Simulation summary

In experiments on InP (F-43m), the formation enthalpy is -0.477 eV/atom.
Q: What does r²SCAN give for InP (P-6m2, no. 187)?
A: The formation energy per atom is 0.11 eV atom⁻¹.

Q: What does GGA-PBEsol give for Fe5NiO8 (R-3m) (remark: not the ground state)?
A: The formation energy per atom is -1.21 eV atom⁻¹.

Q: What does GGA-PBEsol give for NbSi<sub>4</sub>CGe<sub>4</sub> (R3m, no. 160)?
A: The formation energy per atom is 0.34 eV atom⁻¹.

Task: estimate the r²SCAN result for Ge4Si5C5 (Cm).
Answer: formation energy per atom 0.47 eV atom⁻¹

Q: What does GGA-PBE give for MoTiN (Pmn21)?
A: The formation energy per atom is -0.91 eV atom⁻¹.

Q: What does RPBE give for RuCu2Al (F-43m)?
A: The formation energy per atom is -0.15 eV atom⁻¹.

Q: What does MACE-MPA-0+D3(BJ) (machine-learned potential) give for Cs<sub>2</sub>BaPbI<sub>6</sub> (P4/mmm, no. 123)?
A: The formation energy per atom is -1.60 eV atom⁻¹.

Task: estimate the GGA-PBE result for ZrWC<sub>2</sub> (Pmm2, no. 25).
Answer: formation energy per atom -0.06 eV atom⁻¹

As measured, ZrAl3 (I4/mmm) has a formation enthalpy of -206.4 kJ/mol (D023 tetragonal (tI16), 298 K, solution calorimetry in liquid Al).
Q: What does PET-MAD-S 1.6 (machine-learned potential) give for D023 ZrAl3 (I4/mmm)?
A: The formation energy per atom is -0.51 eV atom⁻¹.

Task: estimate the r²SCAN result for GeSiO<sub>4</sub> (P2<sub>1</sub>, no. 4) (remark: doubtful: it includes the strain energy of another functional's geometry).
Answer: formation energy per atom -2.38 eV atom⁻¹

Q: What does AM05 give for Sc<sub>3</sub>Ga<sub>2</sub>Al<sub>3</sub>N<sub>8</sub> (Pm, no. 6) (remark: doubtful: it includes the strain energy of another functional's geometry)?
A: The formation energy per atom is -1.19 eV atom⁻¹.

Task: estimate the LDA result for Ba<sub>3</sub>TaTi<sub>2</sub>O<sub>9</sub> (P4/mmm, no. 123) (remark: doubtful: it includes the strain energy of another functional's geometry).
Answer: formation energy per atom -3.59 eV atom⁻¹

Task: estimate the PBE+D3(BJ) result for WMo<sub>3</sub>S<sub>8</sub> (P-6m2, no. 187).
Answer: formation energy per atom -0.99 eV atom⁻¹

Task: estimate the r²SCAN result for Pt<sub>3</sub>Zn<sub>3</sub>Sb<sub>2</sub> (Pmm2, no. 25) (remark: doubtful: it includes the strain energy of another functional's geometry).
Answer: formation energy per atom -0.19 eV atom⁻¹

Q: What does GGA-PBEsol give for LaRhSn (P-62m, no. 189)?
A: The formation energy per atom is -0.90 eV atom⁻¹.

Task: estimate the GGA-PBE result for W<sub>2</sub>MoGeSi<sub>5</sub> (Cm, no. 8).
Answer: formation energy per atom -0.31 eV atom⁻¹

As measured, ZnS (zincblende, F-43m) has a formation enthalpy of -206 kJ/mol (298.15 K).
Q: What does r²SCAN give for 6H-ZnS (P6<sub>3</sub>mc, no. 186) (started as P63mc (form 2)) (remark: doubtful: it includes the strain energy of another functional's geometry)?
A: The formation energy per atom is -0.98 eV atom⁻¹.

Q: What does GGA-PBEsol give for HfTa<sub>3</sub>C<sub>2</sub>N<sub>2</sub> (P3m1, no. 156) (remark: doubtful: it includes the strain energy of another functional's geometry)?
A: The formation energy per atom is -0.74 eV atom⁻¹.

As measured, BiTe (P-3m1) has a formation enthalpy of -34 kJ/mol (298 K, EMF of concentration cells).
Q: What does PET-OMat-S (machine-learned potential) give for BiTe (P-3m1) (remark: doubtful: it includes the strain energy of another functional's geometry)?
A: The formation energy per atom is -0.17 eV atom⁻¹.

Task: estimate the WC result for BaSnTi<sub>2</sub>O<sub>6</sub> (P4mm, no. 99) (remark: doubtful: it includes the strain energy of another functional's geometry).
Answer: formation energy per atom -2.94 eV atom⁻¹

Task: estimate the LDA result for GaAlAsSb (R3m, no. 160) (remark: doubtful: it includes the strain energy of another functional's geometry).
Answer: formation energy per atom -0.24 eV atom⁻¹

Task: estimate the GGA-PBE result for MnSnN<sub>2</sub> (C2/m, no. 12) (remark: doubtful).
Answer: formation energy per atom 0.28 eV atom⁻¹

Q: What does LDA give for SnGe2SeTe2 (P3m1) (remark: doubtful: it includes the strain energy of another functional's geometry)?
A: The formation energy per atom is -0.21 eV atom⁻¹.

Q: What does GGA-PBE give for LaTaO<sub>4</sub> (P-4m2, no. 115)?
A: The formation energy per atom is -2.88 eV atom⁻¹.

In experiments on GeO2 (phase not stated), the formation enthalpy is -538 kJ/mol (298 K).
Task: estimate the TPSS result for β-quartz GeO<sub>2</sub> (remark: doubtful: it includes the strain energy of another functional's geometry).
Answer: formation energy per atom -1.47 eV atom⁻¹

Q: What does GGA-PBEsol give for GaGeInO<sub>4</sub> (R3m, no. 160)?
A: The formation energy per atom is -1.44 eV atom⁻¹.

Task: estimate the GGA-PBE result for Er<sub>3</sub>Co<sub>3</sub>Bi<sub>4</sub> (I-43d, no. 220).
Answer: formation energy per atom -0.32 eV atom⁻¹

Task: estimate the r²SCAN result for Hf<sub>2</sub>ZrC<sub>3</sub> (P2/m, no. 10).
Answer: formation energy per atom -1.14 eV atom⁻¹

Q: What does GGA-PBEsol give for Cs<sub>3</sub>BrI<sub>2</sub> (C2/m, no. 12)?
A: The formation energy per atom is -1.78 eV atom⁻¹.

Task: estimate the rSCAN result for SrZn<sub>2</sub>Ga<sub>2</sub> (P4/nmm, no. 129) (remark: doubtful: it includes the strain energy of another functional's geometry).
Answer: formation energy per atom -0.38 eV atom⁻¹

Q: What does GGA-PBEsol give for Ag<sub>4</sub>SiCO<sub>6</sub> (C2, no. 5) (remark: doubtful: it includes the strain energy of another functional's geometry)?
A: The formation energy per atom is -0.84 eV atom⁻¹.

In experiments on SrHfO3 (Pnma), the formation enthalpy is -1784 kJ/mol, or -3.697 eV/atom (298 K, Kubaschewski's thermochemical tables).
Task: estimate the LDA result for tetragonal SrHfO<sub>3</sub> (remark: doubtful: it includes the strain energy of another functional's geometry).
Answer: formation energy per atom -3.71 eV atom⁻¹